Simulation summary

With DFT (r2SCAN), we obtain for Mg5Mo2O30Sr10W3 (I4/m, tetragonal) an average volume per atom of 12 Å³/atom.
Calculations on RaTe2 (C2/c, monoclinic) with r²SCAN+rVV10 yield an average volume per atom of 43 Å³/atom.
Calculations on InPt4Ti3 (Pmma, orthorhombic) with DFT (r2SCAN) yield an average volume per atom of 16 Å³/atom.
Calculations on Pt2Sc2Sn (C2/c, monoclinic) with DFT (r2SCAN) yield an average volume per atom of 19 Å³/atom.
Calculations on F15Hf3Pr (R3m, rhombohedral) with DFT (r2SCAN) yield an average volume per atom of 14 Å³/atom.
With r²SCAN+U, we obtain for Ba2FeO9V2 (P21/m, monoclinic) an average volume per atom of 15 Å³/atom.
With r²SCAN+rVV10, we obtain for K4Ba2GeP4 (Cc) an average volume per atom of 31 Å³/atom.
Calculations on O4SmV (I41/a, tetragonal) with DFT (r2SCAN) yield an average volume per atom of 12 Å³/atom. As measured, O4SmV (I41/amd) has a volume of 13.89 Å³/atom (diffraction).
With DFT (r2SCAN), we obtain for Ga16Rh7Ti6 (Fm-3m, cubic) an average volume per atom of 15 Å³/atom.
With r²SCAN+rVV10, we obtain for BaSr3I8 (R-3m) an average volume per atom of 47 Å³/atom.
Calculations on KTl2UBr8 (P2/m) with r²SCAN+rVV10 yield an average volume per atom of 39 Å³/atom.
Calculations on AgNiY2 (P21/m, monoclinic) with DFT (r2SCAN) yield an average volume per atom of 22 Å³/atom.
With DFT (r2SCAN), we obtain for CoSnGe (F-43m) an average volume per atom of 17 Å³/atom.
Calculations on Ba5InZn4 (P4/mmm, tetragonal) with DFT (r2SCAN) yield an average volume per atom of 35 Å³/atom.
With r²SCAN+rVV10, we obtain for I2Se2Th (P-1, triclinic) an average volume per atom of 37 Å³/atom.
Calculations on Ac2F4S (R-3m, rhombohedral) with DFT (r2SCAN) yield an average volume per atom of 18 Å³/atom.
Calculations on BaCuPt2Zn4 (R-3m, rhombohedral) with DFT (r2SCAN) yield an average volume per atom of 19 Å³/atom.
With DFT (r2SCAN), we obtain for Mg3SrY2 (P4/mmm, tetragonal) an average volume per atom of 30 Å³/atom.
With DFT (r2SCAN), we obtain for CuF12Rb6 (R-3, rhombohedral) an average volume per atom of 21 Å³/atom.
Calculations on NpO6Rb6 (R-3, rhombohedral) with DFT (r2SCAN) yield an average volume per atom of 22 Å³/atom.
With DFT (r2SCAN), we obtain for Ti4Nb2C3S3 (C2/c) an average volume per atom of 13 Å³/atom.
With DFT (r2SCAN), we obtain for MoNb2Zn (P4/mmm, tetragonal) an average volume per atom of 16 Å³/atom.
Calculations on AuCoPd3 (Cm, monoclinic) with DFT (r2SCAN) yield an average volume per atom of 15 Å³/atom.
Calculations on BaPtSnGe2 (I4mm) with DFT (r2SCAN) yield an average volume per atom of 24 Å³/atom.
Calculations on AcNBr (C2/m) with r²SCAN+rVV10 yield an average volume per atom of 25 Å³/atom.
Calculations on HfMg2Pt (F-43m, cubic) with DFT (r2SCAN) yield an average volume per atom of 18 Å³/atom.
Calculations on AgAlCa2 (P4/mmm, tetragonal) with DFT (r2SCAN) yield an average volume per atom of 25 Å³/atom.
Calculations on Nb3Pt2Ti4 (P-3m1, trigonal) with DFT (r2SCAN) yield an average volume per atom of 16 Å³/atom.
Calculations on TaCr (P63/mmc) with DFT (r2SCAN) yield an average volume per atom of 15 Å³/atom.
With r²SCAN+U, we obtain for Br8Pu3Tl (R-3m, rhombohedral) an average volume per atom of 44 Å³/atom.
Calculations on Br2Cs7H2Sb (Imm2, orthorhombic) with r²SCAN+rVV10 yield an average volume per atom of 47 Å³/atom.
With DFT (r2SCAN), we obtain for As2GaIn2Ni7 (C2/m, monoclinic) an average volume per atom of 15 Å³/atom.